First-principles data

compound & symmetry & case & lab value & functional & volume [Å³ per atom] \\
\hline
Ta₅CrC₆ & Cmmm & - & - & WC & 10.7 \\
LiCuCl2 & R-3m & at 9 GPa & - & MACE-MPA-0 (machine-learned potential) & 14.7 \\
In₂Ga₂As₃Sb & Pm & - & - & PET-MAD-S 1.6 (machine-learned potential) & 27.0 \\
LiNbS₃ & R3c & (0001) plane strained biaxially by -4.5% & - & r2SCAN+D3(BJ)-ATM & 18.1 \\
SnF4 & I4/mmm & +1.6% biaxial strain in the (001) plane & unstrained SnF4 (I4/mmm): volume 13.01 Å³/atom (diffraction) & DFT (LDA) & 12.5 \\
K2MgH4 & I4/mmm & - & volume 15.82 Å³/atom (diffraction) & DFT (r2SCAN) & 15.5 \\
Na2H2SbCl & Pm & at 3 GPa & - & PET-MAD-S 1.6 (machine-learned potential) & 18.4 \\
Co₂NiCu & P6̄m2 & - & - & DFT-PBE & 11.2 \\
TaNb₆N₇ & R3̄ & at 9 GPa & - & PET-OMat-S (machine-learned potential) & 10.7 \\
GaAlAsSb & Pmm2 & (001) plane strained biaxially by -2% & - & DFT (LDA) & 24.6 \\
2H-tungsten(IV) selenide & P6₃/mmc & (0001) plane strained biaxially by +1% & unstrained WSe2 (P63/mmc): volume 20.26 Å³/atom (diffraction) & DFT (LDA) & 19.8 \\
HfTaNbN₃ & Imm2 & uniaxial strain ∥ [001]: +2.4% & - & PET-OMat-S (machine-learned potential) & 11.3 \\